First-principles data

Crystal	Symmetry	System	Method	Remark	Result	experiment
AlHg2CuSe4	Cm	-	SG4	-	formation energy -0.32 eV per atom	-
inverse perovskite AlTi3N	-	+2.4% axial strain in the [001] direction	PBEsol	-	calculated band gap 0.00 eV	-
In3AgSb2Te2	P-4m2	-	r2SCAN	without LO-TO splitting	highest zone-center phonon 181 cm⁻¹	-
PbAgSeBr	P4/nmm	-	mBEEF	doubtful: it includes the strain energy of another functional's geometry	formation energy -0.21 eV per atom	-
Al5As3Se3	Pmm2	at 1 GPa	SCAN+rVV10	doubtful	electron effective mass 0.33 electron masses	-
ScBaB2O6	R-3	-	SevenNet-0 (machine-learned potential)	-	lowest optical phonon at the zone centre (negative if imaginary) 61.34 cm⁻¹	-
TaNbB3	Amm2	+1.5% uniaxial strain along [010]	optB88-vdW	-	calculated band gap 0.00 eV	-
SrBa2O3	C2/m	C2 configuration	r2SCAN	-	formation energy -2.86 eV per atom	-
In6IrO12	R-3	-	r2SCAN	-	calculated band gap 0.00 eV	-
Ta2V	I4/mmm	-	r²SCAN+rVV10	-	volume 16.4 Å³ per atom	-
PdIrZr4P2	Pm	-	PET-OMat-S (machine-learned potential)	-	lowest optical phonon at the zone centre (negative if imaginary) 87.64 cm⁻¹	-
tetragonal barium titanium oxide	P4mm	-	WC	doubtful: it includes the strain energy of another functional's geometry	formation energy -3.24 eV per atom	formation enthalpy -1659.8 kJ/mol (298 K)
AuO	P21/c	-	r2SCAN	-	mean distance from the Au site to its first shell of neighbours 2.023 Å	-
HfSi5N8	F-43m	-	GFN1-xTB (tight binding)	-	volume 9.7 Å³ per atom	-
monostrontium ruthenate	I4/mcm	-	BEEF-vdW	-	density of states within about 0.2 eV of the Fermi level 0.371 states/eV per atom; spin polarisation near the Fermi level -59.55 %; largest spin moment on one atom 1.411 μB	SrRuO3 (Pnma): ordered moment 1.4 μB (for Ru, neutron powder diffraction)
Al2CoIr2FeTa2	P-4m2	-	r2SCAN	doubtful: it includes the strain energy of another functional's geometry	formation energy -0.66 eV per atom	-
Mg4Hg3CdS2Se6	Cm	+2% axial strain in the [010] direction	N12-SX	-	calculated smallest direct gap 1.115 eV	-
NbTaSc2O8	Pnc2	-	HSE06	-	calculated band gap 4.49 eV	-
AgAu2InBi2	P-4m2	on the lattice of AgAu2InSb2	r2SCAN	-	calculated band gap 0.00 eV	-
Ru2TaZr	P4/mmm	-1.2% axial strain in the [100] direction	HSE06	-	calculated band gap 0.00 eV	-
selenious anhydride	P212121	-	r²SCAN0	-	calculated band gap 5.74 eV	-
Au6NiCoMn	Cm	-	r2SCAN	-	formation energy -0.02 eV per atom	-
Tl3AsS3	R3m	-	PBEsol	doubtful	mean electronic relative permittivity 11.38; long-wavelength refractive index (mean over directions) 3.373	-
SnNbS2Se2	C2/m	applied [010]–[001] shear of +3%	rVV10	-	density of states within about 0.2 eV of the Fermi level 0.413 states/eV per atom; energy relative to the unstrained cell 2.335 meV/atom; shear stress 1.045 GPa	-